Computed values

KMgP (P4/nmm, no. 129); DFT-HSE06; calculated E_g^dir 2.63 eV
alpha-Ga4GeO8; DFT-HSE06; calculated E_g^dir 4.27 eV; bandgap calculated with spin–orbit coupling (SOC) 4.25 eV
Ba2MoO5 (P1, no. 1); DFT-HSE06; calculated E_g^dir 4.05 eV; mass density 4.77 g cm⁻³; decomposition energy (negative if stable) 36 meV/atom
NaCl-type NaH; r²SCANh; calculated E_g^dir 5.93 eV; mass density 1.45 g cm⁻³; decomposition energy (negative if stable) -293 meV/atom; vs experiment: density 1.36 g/cm³ (rock-salt)
layered Li2MnO3; r²SCAN+U; calculated E_g^dir 2.99 eV; vs experiment: band gap 2.17 eV (powder, diffuse reflectance)
Mg8V5O16 (C2/m, no. 12); DFT-HSE06; calculated E_g^dir 2.00 eV
Gd3RuO7 (Cmc2_1, no. 36); DFT-HSE06; calculated E_g^dir 2.32 eV; mass density 7.83 g cm⁻³; decomposition energy (negative if stable) 7 meV/atom
CdZnMnTe3 (Imm2, no. 44); DFT-HSE06; calculated E_g^dir 2.23 eV